Relaxed structures from a DFT study of Ir on Ge's site in GeO2 (P42/mnm)

They can include metastable forms and reference structures, such as a clean host or a free molecule. Learned potentials proposed many of the starting structures, and made any amorphous part.

A periodic cell (Ge31IrO64, charge +3), relaxed in DD-RSH-CAM with forces of up to 0.32 eV/Å left:
96
Lattice="0 8.8233 -5.7402 8.8233 0 -5.7402 -8.8233 0 -5.7402" pbc="T T T"
O 0.835 7.989 -15.764
O -1.353 7.473 -14.358
O 0.854 3.529 -12.91
O -0.843 5.257 -12.919
Ge -2.203 6.622 -12.896
Ge 2.212 6.612 -12.912
O -3.568 7.982 -12.919
O 0.856 7.968 -12.899
O 5.295 7.97 -12.91
Ir 0.001 -0.001 -11.478
O -1.35 3.038 -11.482
Ge 0.008 4.421 -11.482
O -3.059 5.766 -11.482
O 1.364 5.756 -11.482
O -5.787 7.475 -11.482
O -1.353 7.472 -11.482
O 3.067 7.46 -11.482
Ge 4.403 8.815 -11.482
O 0.854 3.529 -10.054
O 5.255 3.569 -10.051
O 3.567 5.257 -10.051
Ge -2.203 6.622 -10.067
Ge 2.212 6.611 -10.052
O 0.856 7.967 -10.066
O 5.295 7.97 -10.054
O -0.837 0.837 -10.025
Ge -2.276 2.277 -10.045
Ge 2.256 2.258 -9.987
O -3.575 3.575 -10.049
O -5.25 5.25 -10.05
O -0.843 5.258 -10.045
Ge -6.548 6.549 -10.045
Ge 6.566 6.568 -9.987
O -3.567 7.982 -10.045
O -3.054 1.36 -8.617
O 1.351 1.353 -8.617
O 5.769 1.359 -8.606
O -5.757 3.068 -8.643
O -1.36 3.055 -8.617
O 3.066 3.068 -8.58
O 7.464 3.054 -8.606
Ge -4.412 4.413 -8.604
Ge -0.001 4.413 -8.612
Ge 4.411 4.413 -8.619
O -7.465 5.771 -8.617
O -3.067 5.757 -8.643
O 1.358 5.771 -8.606
O 5.756 5.757 -8.58
O -5.77 7.465 -8.617
O -1.352 7.473 -8.606
O 3.053 7.466 -8.606
Ge -0.001 0.001 -8.519
O 3.567 0.843 -7.179
O -5.296 0.856 -7.17
O -0.857 0.858 -7.159
Ge -2.214 2.214 -7.172
Ge 2.202 2.204 -7.156
Ge -6.567 2.258 -7.236
Ge 6.548 2.276 -7.178
O -3.568 3.569 -7.172
O 0.841 3.568 -7.178
O 5.249 3.574 -7.174
O -5.256 5.257 -7.173
O -0.855 5.297 -7.17
O 3.573 5.251 -7.174
Ge 2.274 6.55 -7.178
Ge -2.258 6.567 -7.236
O 0.834 7.99 -7.198
Ge -4.404 0.01 -5.742
Ge -0.001 0.001 -5.742
O -7.538 1.287 -5.742
O 5.786 1.35 -5.742
O -3.068 1.366 -5.741
O 1.352 1.353 -5.742
O -5.8 3.026 -5.742
O -1.365 3.069 -5.742
O 3.058 3.059 -5.742
Ge -4.412 4.413 -5.742
Ge -0.01 4.404 -5.741
Ge 4.411 4.413 -5.742
O -3.025 5.8 -5.742
O 1.348 5.787 -5.742
O -1.286 7.539 -5.742
O 3.566 0.843 -4.305
O -5.296 0.856 -4.314
O -0.857 0.858 -4.325
Ge -2.213 2.214 -4.311
Ge 2.202 2.204 -4.327
O 0.842 3.568 -4.304
O -0.855 5.297 -4.314
Ge -0.001 0.001 -2.966
Ge -4.412 0.001 -2.872
Ge 4.411 0.001 -2.872
O 1.351 1.353 -2.865
Ge -0.001 4.413 -2.872
O -0.834 0.835 -1.457

A periodic cell (Ge31IrO64, charge +3), relaxed in DD-RSH-CAM with forces of up to 0.18 eV/Å left:
96
Lattice="0 8.8233 -5.7402 8.8233 0 -5.7402 -8.8233 0 -5.7402" pbc="T T T"
O 0.851 7.972 -15.738
O -1.343 7.488 -14.361
Ge 0.004 4.417 -14.347
O 1.359 5.77 -14.349
O 3.054 7.465 -14.349
Ge 4.407 8.82 -14.347
Ge 0.059 8.765 -14.221
O 0.848 3.532 -12.911
O -0.851 5.26 -12.914
Ge -2.211 6.627 -12.903
Ge 2.232 6.592 -12.908
O 0.879 7.945 -12.865
O -3.563 7.985 -12.921
O 5.292 7.976 -12.911
O -1.36 3.032 -11.482
Ge 0.018 4.427 -11.482
O 1.378 5.743 -11.482
O -3.072 5.776 -11.482
O 3.08 7.446 -11.482
O -5.79 7.48 -11.481
O -1.354 7.473 -11.482
Ge 4.397 8.805 -11.482
O 0.848 3.532 -10.053
O -3.609 3.609 -10.054
O 3.571 5.253 -10.057
Ge -2.21 6.627 -10.061
Ge 2.233 6.591 -10.056
O 0.881 7.943 -10.1
O 5.292 7.976 -10.053
O -0.847 0.847 -9.997
Ge 2.25 2.241 -10.011
Ge -2.341 2.341 -10.045
O 5.263 3.561 -10.041
O -5.268 5.268 -10.038
O -0.85 5.26 -10.05
Ge -6.568 6.569 -10.042
Ge 6.583 6.574 -10.011
O -3.563 7.985 -10.042
Ge 0.062 8.762 -8.744
O 1.336 1.343 -8.621
O -3.047 1.361 -8.634
O 5.777 1.361 -8.589
O -1.361 3.048 -8.634
O 7.463 3.047 -8.589
O -5.767 3.065 -8.632
O 3.057 3.066 -8.592
Ge -4.426 4.426 -8.593
Ge 0.004 4.417 -8.617
Ge 4.396 4.427 -8.631
O -3.064 5.767 -8.632
O 1.358 5.77 -8.615
O 5.758 5.767 -8.592
O -1.343 7.489 -8.602
O 3.054 7.465 -8.615
Ge 4.407 8.82 -8.616
O -0.842 0.843 -7.168
O -5.277 0.859 -7.179
O 3.564 0.851 -7.174
Ge -6.574 2.241 -7.212
Ge -2.206 2.207 -7.176
Ge 2.196 2.211 -7.163
Ge 6.481 2.343 -7.178
O -3.56 3.56 -7.182
O 0.839 3.563 -7.181
O 5.214 3.61 -7.169
O -5.252 5.252 -7.167
O -0.858 5.277 -7.179
O 3.555 5.269 -7.185
Ge -2.241 6.574 -7.212
Ge 2.254 6.57 -7.181
O 0.852 7.973 -7.225
Ge -4.407 0.01 -5.742
Ge -0.004 0.004 -5.742
O -7.482 1.327 -5.742
O -3.054 1.357 -5.741
O 1.351 1.355 -5.742
O 5.791 1.361 -5.742
O -5.776 3.04 -5.741
O -1.356 3.054 -5.742
O 3.048 3.072 -5.742
Ge -4.396 4.396 -5.742
Ge -0.01 4.408 -5.742
Ge 4.367 4.457 -5.742
O -3.04 5.777 -5.742
O 1.343 5.79 -5.741
O -1.327 7.483 -5.742
Ir 0.028 8.796 -5.739
O -0.841 0.841 -4.315
O -5.276 0.859 -4.304
O 3.563 0.851 -4.31
Ge -2.206 2.206 -4.307
Ge 2.196 2.211 -4.321
O 0.839 3.563 -4.302
O -0.859 5.277 -4.304
O 1.335 1.343 -2.861
O -0.847 0.848 -1.485

A periodic cell (Ge31IrO64, charge +2, net moment 1 μB), relaxed in DD-RSH-CAM:
96
Lattice="0 8.8233 -5.7402 8.8233 0 -5.7402 -8.8233 0 -5.7402" pbc="T T T"
O 0.849 7.979 -15.746
O -1.355 7.471 -14.349
O 0.855 3.54 -12.914
O -0.844 5.26 -12.918
Ge -2.203 6.623 -12.904
Ge 2.213 6.616 -12.915
O -3.566 7.983 -12.918
O 0.856 7.973 -12.901
O 5.289 7.974 -12.914
O -1.347 3.044 -11.483
Ge 0.009 4.42 -11.483
O -3.057 5.769 -11.483
O 1.365 5.762 -11.483
O -5.783 7.479 -11.483
O -1.353 7.473 -11.483
O 3.067 7.464 -11.483
Ge 4.409 8.821 -11.483
O 0.855 3.54 -10.052
O -3.568 3.573 -10.051
O 5.258 3.571 -10.053
O -5.253 5.259 -10.051
O 3.568 5.261 -10.053
Ge -2.203 6.623 -10.063
Ge 2.213 6.616 -10.052
O 0.856 7.973 -10.065
O 5.289 7.974 -10.052
O -0.847 0.853 -10.007
Ge 2.244 2.246 -10.002
Ge -2.253 2.259 -10.045
O -0.844 5.26 -10.049
Ge -6.568 6.574 -10.045
Ge 6.583 6.586 -10.002
O -3.566 7.983 -10.049
O -3.057 1.365 -8.614
O 1.358 1.361 -8.609
O 5.766 1.365 -8.612
O -5.756 3.07 -8.636
O -1.359 3.063 -8.614
O 3.067 3.071 -8.591
O 7.464 3.063 -8.613
Ge -4.41 4.416 -8.608
Ge 0.001 4.416 -8.613
Ge 4.413 4.416 -8.618
O -7.462 5.769 -8.614
O -3.065 5.761 -8.636
O 1.361 5.769 -8.612
O 5.759 5.762 -8.591
O -5.763 7.467 -8.614
O -1.355 7.471 -8.617
O 3.06 7.468 -8.612
Ge 0.002 0.004 -8.54
O 3.569 0.849 -7.178
O -5.286 0.858 -7.174
O -0.853 0.859 -7.162
Ge -6.58 2.247 -7.224
Ge -2.21 2.216 -7.175
Ge 2.205 2.208 -7.163
Ge 6.571 2.258 -7.181
O -3.565 3.57 -7.174
O 0.846 3.572 -7.178
O 5.256 3.573 -7.176
O -5.256 5.261 -7.174
O -0.852 5.292 -7.174
O 3.57 5.259 -7.176
Ge -2.241 6.586 -7.224
Ge 2.256 6.573 -7.181
O 0.849 7.98 -7.22
Ir -8.821 0.004 -5.742
Ge -4.407 0.011 -5.743
Ge 0.001 0.004 -5.743
O -7.507 1.319 -5.743
O -3.064 1.367 -5.743
O 1.356 1.359 -5.743
O 5.785 1.353 -5.743
O -5.789 3.037 -5.743
O -1.362 3.07 -5.743
O 3.06 3.063 -5.743
Ge -4.41 4.416 -5.743
Ge -0.006 4.412 -5.743
Ge 4.413 4.416 -5.743
O -3.031 5.795 -5.743
O 1.35 5.788 -5.743
O -1.314 7.512 -5.743
O 3.569 0.849 -4.309
O -5.286 0.858 -4.312
O -0.853 0.859 -4.325
Ge -2.211 2.216 -4.312
Ge 2.205 2.208 -4.323
O 0.846 3.572 -4.309
O -0.852 5.292 -4.312
Ge -4.41 0.004 -2.873
Ge 0.001 0.004 -2.947
Ge 4.413 0.004 -2.873
O 1.358 1.361 -2.877
Ge 0.001 4.416 -2.873
O -0.847 0.852 -1.48

A periodic cell (Ge31IrO64, charge +1, net moment 2 μB), relaxed in DD-RSH-CAM with forces of up to 0.51 eV/Å left:
96
Lattice="0 8.8233 -5.7402 8.8233 0 -5.7402 -8.8233 0 -5.7402" pbc="T T T"
O 0.851 7.972 -15.727
O -1.359 7.466 -14.345
O 0.853 3.551 -12.917
O -0.85 5.257 -12.915
Ge -2.207 6.618 -12.908
Ge 2.212 6.612 -12.913
O -3.568 7.975 -12.915
O 0.855 7.969 -12.898
O 5.273 7.971 -12.916
O -1.347 3.04 -11.482
Ge 0.004 4.412 -11.482
O -3.059 5.765 -11.482
O 1.36 5.76 -11.482
O -5.785 7.478 -11.482
O -1.357 7.468 -11.482
O 3.063 7.464 -11.482
Ge 4.411 8.82 -11.482
Ge -2.207 6.618 -10.055
Ge 2.212 6.612 -10.051
O 0.854 7.969 -10.064
O -0.853 0.853 -9.987
Ge -2.233 2.234 -10.042
Ge 2.228 2.229 -10.019
O -3.565 3.566 -10.049
O 0.853 3.55 -10.047
O 5.258 3.566 -10.049
O -5.259 5.26 -10.049
O -0.85 5.257 -10.049
O 3.564 5.26 -10.049
Ge -6.591 6.591 -10.042
Ge 6.595 6.596 -10.019
O -3.568 7.975 -10.048
O 5.273 7.971 -10.047
O -3.059 1.361 -8.609
O 1.358 1.359 -8.604
O 5.763 1.361 -8.614
O -5.76 3.065 -8.625
O -1.36 3.06 -8.609
O 3.063 3.065 -8.598
O 7.463 3.061 -8.614
Ge -4.412 4.413 -8.609
Ge -0.001 4.413 -8.612
Ge 4.411 4.413 -8.615
O -7.464 5.765 -8.609
O -3.064 5.76 -8.624
O 1.36 5.764 -8.614
O 5.759 5.76 -8.598
O -5.765 7.465 -8.609
O -1.359 7.466 -8.62
O 3.059 7.464 -8.614
Ge -0.001 0.001 -8.546
O -5.274 0.855 -7.177
O -0.856 0.857 -7.158
O 3.566 0.851 -7.175
Ge -6.597 2.228 -7.204
Ge -2.213 2.214 -7.172
Ge 2.205 2.207 -7.168
Ge 6.589 2.235 -7.181
O -3.565 3.566 -7.175
O 0.849 3.568 -7.175
O 5.257 3.566 -7.174
O -5.259 5.26 -7.175
O -0.854 5.275 -7.177
O 3.565 5.259 -7.174
Ge -2.228 6.597 -7.204
Ge 2.233 6.59 -7.181
O 0.854 7.969 -7.238
Ge -4.413 0.005 -5.742
Ge -0.001 0.001 -5.741
O 5.784 1.347 -5.741
O -7.469 1.356 -5.741
O -3.065 1.362 -5.741
O 1.355 1.357 -5.741
O -5.776 3.049 -5.742
O -1.361 3.065 -5.742
O 3.058 3.06 -5.742
Ge -4.412 4.413 -5.742
Ge -0.005 4.413 -5.742
Ge 4.411 4.413 -5.741
O -3.048 5.776 -5.742
O 1.346 5.785 -5.742
O -1.355 7.47 -5.741
O -5.274 0.855 -4.307
O -0.855 0.856 -4.324
O 3.567 0.851 -4.309
Ge -2.213 2.214 -4.311
Ge 2.205 2.207 -4.315
O 0.849 3.568 -4.308
O -0.854 5.275 -4.307
Ge -4.412 0.001 -2.871
Ge -0.001 0.001 -2.934
Ge 4.411 0.001 -2.871
O 1.358 1.359 -2.88
Ge 0 4.413 -2.871
O -0.855 0.856 -1.498
Ir -0.001 0.001 -0.009

A periodic cell (Ge31IrO64, net moment 1 μB), relaxed in DD-RSH-CAM with forces of up to 0.38 eV/Å left:
96
Lattice="0 8.8233 -5.7402 8.8233 0 -5.7402 -8.8233 0 -5.7402" pbc="T T T"
O 0.87 7.954 -15.69
O -1.365 7.46 -14.339
O 0.85 3.555 -12.917
O -0.852 5.258 -12.914
Ge -2.208 6.617 -12.912
Ge 2.211 6.613 -12.912
O -3.567 7.972 -12.914
O 0.853 7.97 -12.897
O 5.268 7.974 -12.917
O -1.348 3.042 -11.482
Ge -0.001 4.407 -11.482
O -3.06 5.765 -11.482
O 1.359 5.76 -11.482
O -5.783 7.477 -11.482
O -1.359 7.466 -11.482
O 3.064 7.465 -11.482
Ge -2.208 6.617 -10.051
Ge 2.211 6.613 -10.051
O 0.853 7.971 -10.066
O -0.871 0.871 -9.951
Ge -2.21 2.21 -10.037
Ge 2.218 2.22 -10.031
O -3.561 3.561 -10.049
O 0.849 3.555 -10.046
O 5.259 3.565 -10.049
O -5.264 5.264 -10.049
O -0.853 5.258 -10.05
O 3.563 5.261 -10.049
Ge -6.615 6.615 -10.037
Ge 6.604 6.605 -10.031
O -3.568 7.972 -10.049
O 5.268 7.974 -10.046
Ge 0 0.001 -8.569
O -3.071 1.366 -8.601
O 1.364 1.365 -8.599
O 5.751 1.367 -8.623
O -5.76 3.065 -8.618
O -1.366 3.072 -8.601
O 3.063 3.065 -8.605
O 7.457 3.072 -8.623
Ge -4.412 4.413 -8.612
Ge -0.001 4.413 -8.612
Ge 4.411 4.413 -8.612
O -7.459 5.754 -8.6
O -3.064 5.761 -8.618
O 1.365 5.753 -8.623
O 5.759 5.76 -8.604
O -5.753 7.459 -8.6
O -1.365 7.46 -8.625
O 3.071 7.459 -8.623
O 0.871 7.952 -7.274
O -5.27 0.851 -7.177
O -0.854 0.855 -7.157
O 3.566 0.853 -7.174
Ge -6.606 2.219 -7.192
Ge -2.212 2.212 -7.172
Ge 2.207 2.208 -7.172
Ge 6.613 2.211 -7.186
O -3.565 3.565 -7.175
O 0.851 3.568 -7.174
O 5.262 3.562 -7.174
O -5.26 5.26 -7.175
O -0.85 5.27 -7.178
O 3.56 5.264 -7.174
Ge -2.219 6.606 -7.192
Ge 2.209 6.614 -7.186
Ge -4.417 0.001 -5.742
Ge -0.001 0.001 -5.741
Ge 4.416 0.002 -5.742
O 5.781 1.348 -5.742
O -7.45 1.375 -5.741
O -3.065 1.36 -5.742
O 1.358 1.359 -5.742
O -5.766 3.059 -5.742
O -1.36 3.065 -5.742
O 3.058 3.06 -5.742
Ge -4.412 4.413 -5.742
Ge 0 4.418 -5.742
Ge 4.411 4.413 -5.741
O -3.058 5.766 -5.742
O 1.347 5.783 -5.742
O -1.375 7.45 -5.74
O -5.27 0.851 -4.306
O -0.854 0.855 -4.326
O 3.566 0.853 -4.309
Ge -2.212 2.212 -4.311
Ge 2.207 2.208 -4.311
O 0.851 3.568 -4.309
O -0.851 5.27 -4.306
Ge -4.412 0.001 -2.871
Ge -0.001 0.001 -2.913
Ge 4.411 0.001 -2.871
O 1.364 1.365 -2.884
Ge 0 4.413 -2.871
O -0.873 0.874 -1.535
Ir 0 0.001 -0.007

A periodic cell (Ge31IrO64, charge -1), relaxed in DD-RSH-CAM:
96
Lattice="0 8.8233 -5.7402 8.8233 0 -5.7402 -8.8233 0 -5.7402" pbc="T T T"
O 0.882 7.942 -15.66
O -1.371 7.455 -14.339
O 0.848 3.565 -12.92
O -0.855 5.259 -12.913
Ge -2.208 6.616 -12.917
Ge 2.21 6.613 -12.913
O -3.566 7.969 -12.913
O 0.852 7.971 -12.895
O 5.259 7.975 -12.92
O -1.349 3.045 -11.482
Ge -0.004 4.402 -11.482
O -3.059 5.765 -11.482
O 1.358 5.76 -11.482
O -5.78 7.476 -11.482
O -1.361 7.464 -11.482
O 3.063 7.466 -11.482
Ge -4.423 8.82 -11.482
O -0.856 5.259 -10.051
Ge 2.211 6.613 -10.051
O -3.567 7.969 -10.051
O 0.852 7.971 -10.069
Ge -2.19 2.191 -10.034
Ge 2.216 2.218 -10.046
O -3.558 3.559 -10.05
O 0.848 3.565 -10.043
O 5.261 3.563 -10.045
O -5.266 5.267 -10.05
O 3.562 5.262 -10.045
Ge -6.634 6.635 -10.034
Ge -2.209 6.616 -10.047
Ge 6.606 6.608 -10.046
O 5.259 7.976 -10.043
O -0.883 0.884 -9.92
Ge -0.001 0.001 -8.585
O -3.08 1.369 -8.595
O 1.37 1.371 -8.599
O 5.743 1.369 -8.629
O -5.759 3.066 -8.614
O -1.37 3.081 -8.595
O 3.064 3.066 -8.61
O 7.454 3.08 -8.629
Ge -4.412 4.413 -8.614
Ge -0.001 4.413 -8.612
Ge 4.411 4.413 -8.609
O -7.455 5.745 -8.595
O 1.369 5.745 -8.629
O -3.065 5.76 -8.614
O 5.758 5.76 -8.609
O -5.745 7.456 -8.595
O -1.371 7.455 -8.625
O 3.079 7.456 -8.629
O 0.882 7.941 -7.304
O -5.26 0.85 -7.18
O -0.854 0.854 -7.155
O 3.565 0.856 -7.173
Ge -6.608 2.217 -7.177
Ge -2.212 2.212 -7.173
Ge 2.207 2.209 -7.176
Ge 6.633 2.191 -7.189
O -3.563 3.563 -7.179
O 0.854 3.567 -7.173
O 5.265 3.559 -7.174
O -5.262 5.262 -7.179
O -0.849 5.261 -7.18
O 3.558 5.266 -7.174
Ge -2.217 6.608 -7.178
Ge 2.189 6.634 -7.19
Ge -0.001 0.001 -5.742
Ge 4.422 0.005 -5.742
O 5.779 1.349 -5.742
O -7.406 1.418 -5.741
O -3.065 1.359 -5.742
O 1.36 1.361 -5.742
O -5.743 3.082 -5.742
O -1.359 3.065 -5.742
O 3.058 3.06 -5.742
Ge -4.412 4.413 -5.742
Ge 0.003 4.423 -5.742
Ge 4.411 4.413 -5.742
O -3.081 5.743 -5.742
O 1.348 5.78 -5.742
O -1.418 7.407 -5.741
O -5.26 0.85 -4.303
O -0.854 0.854 -4.329
O 3.565 0.856 -4.311
Ge -2.212 2.212 -4.311
Ge 2.207 2.209 -4.307
O 0.854 3.567 -4.311
O -0.849 5.261 -4.303
Ge -4.412 0.001 -2.872
Ge 0 0.001 -2.897
Ge 4.411 0.001 -2.872
O 1.369 1.371 -2.884
Ge -0.001 4.413 -2.872
O -0.884 0.884 -1.563
Ir 0 0.001 -0.003

A periodic cell (Ge31IrO64, charge +3), relaxed in HSE06 with forces of up to 0.29 eV/Å left:
96
Lattice="0 8.8233 -5.7402 8.8233 0 -5.7402 -8.8233 0 -5.7402" pbc="T T T"
O 0.843 7.98 -15.765
O -1.348 7.476 -14.359
O 0.855 3.525 -12.909
O -0.848 5.26 -12.918
Ge -2.204 6.621 -12.898
Ge 2.211 6.613 -12.912
O -3.564 7.977 -12.917
O 0.858 7.966 -12.9
O 5.299 7.968 -12.909
O -1.343 3.039 -11.482
Ge 0.007 4.42 -11.482
O -3.061 5.762 -11.482
O 1.36 5.755 -11.482
O -5.787 7.485 -11.482
O -1.349 7.475 -11.482
O 3.069 7.464 -11.482
Ge 4.403 8.817 -11.482
O 0.855 3.525 -10.054
O 5.259 3.565 -10.051
Ge -2.204 6.621 -10.066
Ge 2.211 6.613 -10.051
O 0.858 7.966 -10.063
O 5.299 7.968 -10.054
O -0.843 0.843 -10.021
Ge -2.27 2.271 -10.046
Ge 2.257 2.258 -9.988
O -3.57 3.57 -10.049
O -5.253 5.254 -10.05
O -0.848 5.26 -10.046
O 3.563 5.261 -10.05
Ge -6.554 6.554 -10.047
Ge 6.566 6.567 -9.988
O -3.564 7.977 -10.046
O 1.348 1.349 -8.619
O -3.056 1.354 -8.616
O 5.767 1.354 -8.607
O -5.753 3.071 -8.643
O -1.353 3.057 -8.616
O 3.07 3.072 -8.58
O 7.47 3.057 -8.607
Ge -4.412 4.413 -8.605
Ge 0 4.412 -8.611
Ge 4.411 4.413 -8.618
O -7.47 5.769 -8.617
O -3.071 5.754 -8.643
O 1.354 5.769 -8.606
O 5.752 5.754 -8.58
O -5.769 7.47 -8.617
O -1.348 7.475 -8.605
O 3.055 7.47 -8.606
Ge -0.003 0.004 -8.522
O 3.564 0.848 -7.178
O -5.299 0.858 -7.17
O -0.861 0.861 -7.157
Ge -2.213 2.213 -7.173
Ge 2.203 2.204 -7.157
Ge -6.567 2.258 -7.236
Ge 6.553 2.271 -7.178
O -3.564 3.565 -7.172
O 0.847 3.564 -7.177
O 5.253 3.571 -7.174
O -5.261 5.261 -7.174
O -0.858 5.3 -7.17
O 3.57 5.254 -7.174
Ge -2.258 6.567 -7.236
Ge 2.27 6.554 -7.176
O 0.846 7.979 -7.199
Ge -4.403 0.01 -5.742
Ge 0 0.001 -5.741
O -7.53 1.292 -5.741
O 1.349 1.35 -5.741
O 5.785 1.343 -5.742
O -3.072 1.364 -5.742
O -5.793 3.033 -5.742
O -1.364 3.072 -5.742
O 3.062 3.062 -5.742
Ge -4.413 4.413 -5.742
Ge -0.009 4.404 -5.742
Ge 4.411 4.413 -5.741
O -3.033 5.794 -5.742
O 1.339 5.787 -5.742
O -1.292 7.53 -5.742
O 3.564 0.848 -4.306
O -5.3 0.858 -4.314
O -0.861 0.861 -4.325
Ge -2.213 2.213 -4.31
Ge 2.203 2.204 -4.325
O 0.847 3.565 -4.306
O -0.858 5.3 -4.314
Ge -0.003 0.003 -2.96
Ge -4.412 0.001 -2.872
Ge 4.411 0.001 -2.871
O 1.349 1.349 -2.864
Ge 0 4.412 -2.872
O -0.842 0.843 -1.463
Ir -0.001 0.002 -0.004
